ordered GaP0.5As0.25Sb0.25 (Pm) by PET-OMat-S+D3(BJ) (machine-learned potential) → polycrystalline shear modulus in the Voigt-Reuss-Hill approximation 38.51 GPa, isotropic Young's modulus in the Voigt–Reuss–Hill (VRH) scheme 96.69 GPa, VRH Poisson's ratio 0.256, Vickers hardness (empirical model) 5.815 GPa, longitudinal sound speed in the polycrystalline material 4.910 km s⁻¹, S-wave velocity of the polycrystalline material 2.814 km s⁻¹
CuCo2Ni (I4/mmm) by SevenNet-l3i5 (machine-learned potential) → polycrystalline shear modulus in the Voigt-Reuss-Hill approximation 83.55 GPa, isotropic Young's modulus in the Voigt–Reuss–Hill (VRH) scheme 224.6 GPa, elastic tensor component C11 286.0 GPa, elastic tensor component C12 214.9 GPa, elastic tensor component C13 208.4 GPa, elastic tensor component C33 333.1 GPa
MgO (Fm-3m) by rigid-ion Morse (force field) → polycrystalline shear modulus in the Voigt-Reuss-Hill approximation 101.0 GPa, isotropic Young's modulus in the Voigt–Reuss–Hill (VRH) scheme 252.5 GPa, energy difference ΔE with respect to the wurtzite phase -135.4 meV atom⁻¹, VRH Poisson's ratio 0.250, longitudinal sound speed in the polycrystalline material 9.292 km s⁻¹, S-wave velocity of the polycrystalline material 5.363 km s⁻¹; vs measured: shear modulus = 130 GPa (rock salt, 293 K), Young's modulus = 310 GPa (ceramic, typical value), Poisson's ratio = 0.18 (295 K, Voigt-Reuss-Hill average of measured elastic constants), longitudinal speed of sound = 9.5 km/s (298 K), transverse speed of sound = 6.03 km/s
ordered Ba0.5Sr0.5ZrO3 (Fm-3m) by PBEsol → polycrystalline shear modulus in the Voigt-Reuss-Hill approximation 96.37 GPa, isotropic Young's modulus in the Voigt–Reuss–Hill (VRH) scheme 241.7 GPa, elastic tensor component C11 332.7 GPa, elastic tensor component C12 79.39 GPa, elastic tensor component C44 80.19 GPa
Pb3SSeTe (P3m1) by r²SCAN → polycrystalline shear modulus in the Voigt-Reuss-Hill approximation 28.42 GPa, isotropic Young's modulus in the Voigt–Reuss–Hill (VRH) scheme 71.58 GPa, elastic tensor component C11 85.90 GPa, elastic tensor component C12 26.60 GPa, elastic tensor component C13 37.52 GPa
In3P2Sb (P3m1) by PBE (remark: doubtful) → polycrystalline shear modulus in the Voigt-Reuss-Hill approximation 21.18 GPa, isotropic Young's modulus in the Voigt–Reuss–Hill (VRH) scheme 55.50 GPa, elastic tensor component C11 77.66 GPa, elastic tensor component C12 39.43 GPa, elastic tensor component C13 26.65 GPa, elastic tensor component C33 97.64 GPa
ordered Ga0.5Al0.5NO4 (C2) by PBE → polycrystalline shear modulus in the Voigt-Reuss-Hill approximation 31.83 GPa, isotropic Young's modulus in the Voigt–Reuss–Hill (VRH) scheme 77.33 GPa
TiSi2C3 (P3m1) by PBEsol → polycrystalline shear modulus in the Voigt-Reuss-Hill approximation 85.23 GPa, isotropic Young's modulus in the Voigt–Reuss–Hill (VRH) scheme 223.7 GPa, elastic tensor component C11 384.9 GPa, elastic tensor component C12 114.4 GPa, elastic tensor component C13 97.62 GPa
In5ScN6 (indium scandium nitride) (P31m) by GFN1-xTB (tight binding) → polycrystalline shear modulus in the Voigt-Reuss-Hill approximation 27.15 GPa, isotropic Young's modulus in the Voigt–Reuss–Hill (VRH) scheme 73.19 GPa, elastic tensor component C11 133.1 GPa, elastic tensor component C12 69.55 GPa, elastic tensor component C13 48.30 GPa, elastic tensor component C33 125.3 GPa
InAl2NP2 (I-4m2) by LDA → polycrystalline shear modulus in the Voigt-Reuss-Hill approximation 47.24 GPa, isotropic Young's modulus in the Voigt–Reuss–Hill (VRH) scheme 122.6 GPa, elastic tensor component C11 183.4 GPa, elastic tensor component C12 65.61 GPa, elastic tensor component C13 78.38 GPa
ScInGa2O6 (scandium indium gallium oxide) (R3) by MACE-MPA-0 (machine-learned potential) → polycrystalline shear modulus in the Voigt-Reuss-Hill approximation 70.42 GPa, isotropic Young's modulus in the Voigt–Reuss–Hill (VRH) scheme 184.2 GPa, elastic tensor component C11 291.8 GPa, elastic tensor component C12 142.6 GPa, elastic tensor component C13 92.37 GPa, elastic tensor component C33 224.0 GPa
GaY5N6 (gallium yttrium nitride) (Cm) by PET-MAD-S 1.6 (machine-learned potential) → polycrystalline shear modulus in the Voigt-Reuss-Hill approximation 51.11 GPa, isotropic Young's modulus in the Voigt–Reuss–Hill (VRH) scheme 134.5 GPa, VRH Poisson's ratio 0.316, longitudinal sound speed in the polycrystalline material 6.121 km s⁻¹, S-wave velocity of the polycrystalline material 3.176 km s⁻¹, Debye temperature derived from elastic moduli 417.1 K
Fe-Pd-Cu-Al compound FePd3Cu3Al (P-4m2) by PET-OMat-S (machine-learned potential) → polycrystalline shear modulus in the Voigt-Reuss-Hill approximation 53.30 GPa, isotropic Young's modulus in the Voigt–Reuss–Hill (VRH) scheme 142.9 GPa, elastic tensor component C11 189.8 GPa, elastic tensor component C12 135.9 GPa, elastic tensor component C13 124.3 GPa, elastic tensor component C33 194.4 GPa
dhcp Pd by MACE-MPA-0 (machine-learned potential) → polycrystalline shear modulus in the Voigt-Reuss-Hill approximation 46.20 GPa, isotropic Young's modulus in the Voigt–Reuss–Hill (VRH) scheme 125.0 GPa, elastic tensor component C11 206.7 GPa, elastic tensor component C12 125.5 GPa, elastic tensor component C13 90.74 GPa, elastic tensor component C33 247.0 GPa; vs measured: Pd (Fm-3m): Young's modulus = 123 GPa (polycrystal, conventional grain size); Pd (fcc, Fm-3m): shear modulus = 43.5 GPa
YScInN3 (yttrium scandium indium nitride) (P-3m1), ordered P-3m1 structure with 33% unlike-atom pairs by PET-OMat-S (machine-learned potential) → polycrystalline shear modulus in the Voigt-Reuss-Hill approximation 93.11 GPa, isotropic Young's modulus in the Voigt–Reuss–Hill (VRH) scheme 234.6 GPa, maximum zone-centre vibrational frequency of the computational cell 575.5 cm^-1, ΔE relative to the P3m1 configuration -0.153 meV atom⁻¹
Mn-Al-Sn compound MnAlSn (P4/nmm) by SevenNet-l3i5 (machine-learned potential) → polycrystalline shear modulus in the Voigt-Reuss-Hill approximation 41.06 GPa, isotropic Young's modulus in the Voigt–Reuss–Hill (VRH) scheme 101.9 GPa, elastic tensor component C11 134.5 GPa, elastic tensor component C12 20.21 GPa, elastic tensor component C13 30.42 GPa, elastic tensor component C33 161.2 GPa